| compound | symmetry | system | theory | ionization potential (IP) [eV] | experiment |
|---|---|---|---|---|---|
| layered alpha-AlLiO2 (11-20) surface | - | t_film = 5.6 Å | r2SCAN+D4 | 6.2 | - |
| GeSb2SnTe5 (010) surface | No. 8 | t_film = 12.4 Å | MS2 | 4.6 | - |
| As2Ga2InP (100) surface | No. 119 | t_film = 8.1 Å | HSE06@PBE | 5.3 | - |
| Al3SbAs2 | P3m1 | (11-20) surface, 4.2 Å film | HSE06@PBE | 5.8 | - |
| HfS3 | No. 11 | 2D form, 3-layer | r2SCAN+D3(BJ) | 6.2 | - |
| ThCr2Si2-type BaP2Zn2 (100) surface | - | t_film = 7.9 Å | optB86b-vdW | 4.0 | BaP2Zn2 (I4/mmm): ionisation energy = 4.9 eV (powder, photoelectron yield spectroscopy) |
| Sn2GeSe6 | C2/m | sheet, 1 layer | vdW-DF-cx | 5.9 | - |
| CsI3 (001) surface | No. 62 | t_film = 5.2 Å | DFT (PBE) | 6.1 | - |
| cubic AsB (110) surface | - | t_film = 15.3 Å | DFT-LDA | 5.2 | - |
| AlAs | - | (10-10)-cut slab, thickness ≈ 14 Å, N substituted for the outermost As | HSE06@PBE | 5.1 | - |
| anticotunnite Na2S (001) surface | - | t_film = 12.5 Å | HSE06@PBE | 4.7 | - |
| AlBN2 (11-20) surface | No. 160 | t_film = 8.6 Å | rSCAN | 5.3 | - |
| Al2O5Si (001) surface | No. 63 | t_film = 13.6 Å | DFT (PBE) | 7.9 | - |
| PbTe (010) surface | No. 194 | t_film = 7.7 Å | HSE06 hybrid DFT | 5.1 | PbTe (Fm-3m): ionisation energy = 5 eV (photoemission threshold) |
| AlGaO3 (11-20) surface | No. 161 | t_film = 4.9 Å | PBE+D3 | 6.8 | - |
| BiSbTe3 | - | 2D form | RPBE | 5.1 | - |
| zinc-blende AlSb (110) surface | - | t_film = 4.4 Å | SCAN | 5.4 | ionisation energy = 5.22 eV ((110) face) |
| Pb2SeTe (11-20) surface | No. 166 | t_film = 8.8 Å | DFT (PBE) | 4.7 | - |
| LiAgSe | P21 | (100) surface, 12.3 Å film | DFT (PBEsol) | 4.9 | - |
| LiCaAlF6 | P312 | (11-20) surface, 10.0 Å film | DFT-LDA | 8.8 | - |
| In2N6Sc3Y (100) surface | No. 12 | t_film = 9.8 Å | DFT (PBEsol) | 4.2 | - |
| θ-Al2O3 (110) surface | No. 12 | t_film = 11.4 Å | PBE0@PBE | 8.2 | - |
| stishovite (O2Si) | No. 136 | (110)-oriented surface, t_film = 15.0 Å | HSE06 hybrid DFT | 9.2 | O2Si (amorphous): ionisation energy = 9.4 eV |
| AlAs2Ga3Sb2 (11-20) surface | No. 156 | t_film = 6.3 Å | DFT (PBE) | 5.0 | - |